{"formula": "Hf4 Pd1 Zn1", "sg": "Cmmm, #65", "xc": "PBEsol+DMFT", "calculated band gap [eV]": 0.00}
{"formula": "CdSn3O4", "sg": "Amm2", "case": "+2% biaxial strain in the (001) plane, other dimensions held", "xc": "PBEsol+D3(BJ)", "calculated band gap [eV]": 0.00}
{"formula": "Cs2K2OAt2", "sg": "I4/mmm", "case": "on the lattice of Cs2Rb2OAt2", "xc": "HSE06", "calculated band gap [eV]": 2.16}
{"formula": "Cd3 Mg2 S4 Te1", "sg": "R3m, #160", "xc": "mBJ", "calculated band gap [eV]": 1.84}
{"formula": "Y2SnSe4", "sg": "C2/m", "xc": "PBEsol", "calculated band gap [eV]": 0.61}
{"formula": "wurtzite InP", "sg": "P63mc, #186", "case": "-1.5% (10-10) biaxial strain", "measured": "InP (P63mc): band gap = 1.42 eV (nanostructure, 300 K, photoluminescence)", "xc": "HSE06", "calculated band gap [eV]": 1.53}
{"formula": "Be1 P1 Sb3 Sn2 Zn1", "sg": "P1, #1", "xc": "HSE06", "calculated band gap [eV]": 0.60}
{"formula": "CoGe2", "sg": "Fm-3m", "measured": "CoGe2 (phase not stated): band gap = 0 eV (metallic, no gap)", "xc": "HISS", "calculated band gap [eV]": 0.00}